Computed values

crystal & space group & system & method & result & experiment \\
\hline
γ-tellurium dioxide & - & +1.5% [010]/[001] shear strain & r2SCAN & theoretical E$_g$^dir 3.670 eV & unstrained TeO2 (alpha-TeO2 (paratellurite), P41212): smallest direct gap 3.79 eV (powder, diffuse reflectance spectroscopy) \\
ordered Rb$_{0.5}$K$_{0.5}$Cl & Fm-3m, cubic & - & SOGGA & K$_0$ 21 GPa & Rb0.5K0.5Cl (alloy, rock salt, Fm-3m): bulk modulus 16.9 GPa (300 K, adiabatic, from single-crystal constants, resonance) \\